Computed values

rock-salt SnS in Fm-3m; r2SCAN; a-axis length 5.804 Å; ρ_calc 5.122 g/cc; ⟨dNN⟩ 2.902 Å; mean interatomic distance between tin and its 6 nearest neighbouring atoms 2.902 Å [measured: a = 5.8 Å (diffraction); SnS (herzenbergite, Pnma): density = 5.197 g/cm³ (calculated from cell, X-ray)]
tetragonal Ge2CO2 in I-4m2, with -0.5% equibiaxial strain parallel to (001) in the ordered crystal's frame; PBE+D3(BJ); a-axis length 3.115 Å; length of lattice vector c 12.59 Å
tetragonal Mn2NiZn in P4/mmm; PBE; a-axis length 2.929 Å; length of lattice vector c 6.136 Å; ρ_calc 7.381 g/cc; ⟨dNN⟩ 2.552 Å; closest atom–atom distance 2.527 Å
8H-ZnS in P6_3mc, Se-on-S substitution (SeS) (site 1 of 4), on 1 of 24 sublattice sites; PBE; a-axis length 3.857 Å; length of lattice vector c 25.22 Å; average bond length at the dopant site (4 nearest neighbors) 2.450 Å; volumetric strain based on volume per atom 0.645 %
trigonal Si3CGe2 in P3m1; LDA; a-axis length 3.614 Å; length of lattice vector c 9.044 Å
orthorhombic Cs2SnBr3I3 in Fmm2; PBE; a-axis length 11.60 Å; unit-cell parameter b 11.72 Å; length of lattice vector c 11.77 Å
L12 Fe3Ni; PBEsol; a-axis length 3.483 Å; ρ_calc 8.888 g/cc; ⟨dNN⟩ 2.463 Å; closest atom–atom distance 2.463 Å
Mo2Se3Te in Pmn21, Sb substituting for Mo (next to 3 Se and 3 Te), 1 in 8; PBE+D3(BJ); a-axis length 3.341 Å; unit-cell parameter b 13.22 Å; length of lattice vector c 5.853 Å; average bond length at the dopant site (6 nearest neighbors) 2.831 Å; volumetric strain based on volume per atom 3.403 %
rhombohedral ordered Ga0.2Al0.8Sb in R3m, Hg-on-Al substitution (HgAl) (site 4 of 4), on 1 of 16 sublattice sites; PBE; a-axis length 4.409 Å; length of lattice vector c 54.22 Å; average bond length at the dopant site (4 nearest neighbors) 2.806 Å; volumetric strain based on volume per atom 0.687 %
NaSn5 in P-421m, W substituting for Na, 1 in 4; r2SCAN (remark: doubtful: the k-mesh, or the interpolation on it, may be too coarse); a-axis length 6.283 Å; length of lattice vector c 9.014 Å
Mn2Al5 in P4/mbm, Zn substituting for Mn, 12.5% Zn; PBE; a-axis length 8.820 Å; length of lattice vector c 2.703 Å; average bond length at the dopant site (12 nearest neighbors) 2.730 Å; volumetric strain based on volume per atom 0.943 %
hexagonal Hf5Ga3 in P6_3/mcm; PBE; a-axis length 8.024 Å; length of lattice vector c 5.713 Å [measured: a = 7.962, c = 5.677 Å (diffraction)]
Li4PbSe2I2 in P4/mmm, Te substituting for I (8-fold site), 1 in 8; PBE; a-axis length 4.711 Å; length of lattice vector c 11.35 Å; average bond length at the dopant site (8 nearest neighbors) 2.854 Å; volumetric strain based on volume per atom -1.158 %
tetragonal ZnSnSb2 in I-42d; r2SCAN; a-axis length 6.313 Å; length of lattice vector c 12.67 Å; ρ_calc 5.624 g/cc; ⟨dNN⟩ 2.693 Å; closest atom–atom distance 2.645 Å [measured: a = 6.273, c = 12.546 Å (chalcopyrite, 298 K), density = 5.752 g/cm³ (chalcopyrite, X-ray)]
monoclinic VSn2S6 in C2/m; PBE+D3(BJ); a-axis length 12.73 Å; unit-cell parameter b 3.535 Å; length of lattice vector c 8.461 Å; ρ_calc 4.294 g/cc; ⟨dNN⟩ 2.466 Å; conventional-cell β 102.5 °
orthorhombic CuGaSTe in I2_12_12_1; PBE; a-axis length 5.725 Å; unit-cell parameter b 5.778 Å; length of lattice vector c 11.42 Å
trigonal ordered CdBeS1.5Te0.5 in P3m1; PBE; a-axis length 3.903 Å; length of lattice vector c 13.34 Å; ρ_calc 4.405 g/cc; ⟨dNN⟩ 2.299 Å; closest atom–atom distance 2.066 Å
ZrTi3N4 in Pm-3m, Pb substituting for Zr, 1 in 4; r2SCAN; a-axis length 4.379 Å; average bond length at the dopant site (6 nearest neighbors) 2.237 Å; volumetric strain based on volume per atom 2.094 %
cubic Cu3Sn4O12 in Im-3; r2SCAN; a-axis length 7.599 Å
Nowotny–Juza LiZnP, Pb-on-Li substitution (PbLi), on 1 of 16 sublattice sites; PBEsol; a-axis length 5.759 Å; average bond length at the dopant site (4 nearest neighbors) 2.708 Å; volumetric strain based on volume per atom 3.870 %
8H-SiC, B-on-C substitution (BC) (site 1 of 4), with 12.5% boron; PBE; a-axis length 3.103 Å; length of lattice vector c 20.66 Å; average bond length at the dopant site (4 nearest neighbors) 2.019 Å; volumetric strain based on volume per atom 2.530 %
InGaSbAs in P3m1; PBEsol; a-axis length 4.293 Å; length of lattice vector c 7.135 Å; ρ_calc 5.559 g/cc; ⟨dNN⟩ 2.608 Å; closest atom–atom distance 2.577 Å
Ga2PSb in R3m; PBE; a-axis length 4.146 Å; length of lattice vector c 20.39 Å; ρ_calc 4.795 g/cc; ⟨dNN⟩ 2.465 Å; closest atom–atom distance 2.381 Å
tetragonal ordered Ba0.5Sr0.5TiO3 in P4mm; PBE; a-axis length 3.964 Å; length of lattice vector c 8.168 Å
trigonal Al3PAsSb in P3m1; r2SCAN; a-axis length 4.079 Å; length of lattice vector c 10.04 Å
orthorhombic ScPb2TaO6 in Amm2, Cu-on-Pb substitution (CuPb), on 1 of 8 sublattice sites; PBEsol; a-axis length 8.010 Å; unit-cell parameter b 5.703 Å; length of lattice vector c 5.820 Å; average bond length at the dopant site (3 nearest neighbors) 2.011 Å; volumetric strain based on volume per atom -2.263 %
rock-salt RbBr in Fm-3m, S-on-Br substitution (SBr), with 25% sulfur; r2SCAN; a-axis length 6.881 Å; average bond length at the dopant site (6 nearest neighbors) 3.441 Å; volumetric strain based on volume per atom -1.970 %
trigonal Sc2Ge2Te5 in P-3m1, Sb-on-Te substitution (SbTe) (next to 3 Sc), on 1 of 20 sublattice sites; rev-vdW-DF2; a-axis length 4.157 Å; length of lattice vector c 17.05 Å; average bond length at the dopant site (3 nearest neighbors) 2.865 Å; volumetric strain based on volume per atom -0.645 %
hexagonal Ba3S2Se in P-6m2, La-on-Ba substitution (LaBa) (next to 3 S and 3 Se), with 16.7% lanthanum; r2SCAN; a-axis length 4.449 Å; length of lattice vector c 11.46 Å; average bond length at the dopant site (6 nearest neighbors) 3.050 Å; volumetric strain based on volume per atom -4.295 %
hexagonal TiSeTe in P-6m2, Nb-on-Ti substitution (NbTi) (next to 6 Se), with 25% niobium; rev-vdW-DF2; a-axis length 3.572 Å; length of lattice vector c 13.22 Å; average bond length at the dopant site (6 nearest neighbors) 2.634 Å; volumetric strain based on volume per atom -0.179 %
rock-salt TlCl in Fm-3m; PBEsol; a-axis length 6.319 Å; ρ_calc 6.315 g/cc; ⟨dNN⟩ 3.159 Å; mean interatomic distance between chlorine and its 6 nearest neighbouring atoms 3.159 Å [measured: density = 6.37 g/cm³ (NaCl structure); TlCl (Fm-3m): a = 6.3 Å (film)]
cubic ordered HgTe0.75Se0.25 in P-43m; r2SCAN; a-axis length 6.483 Å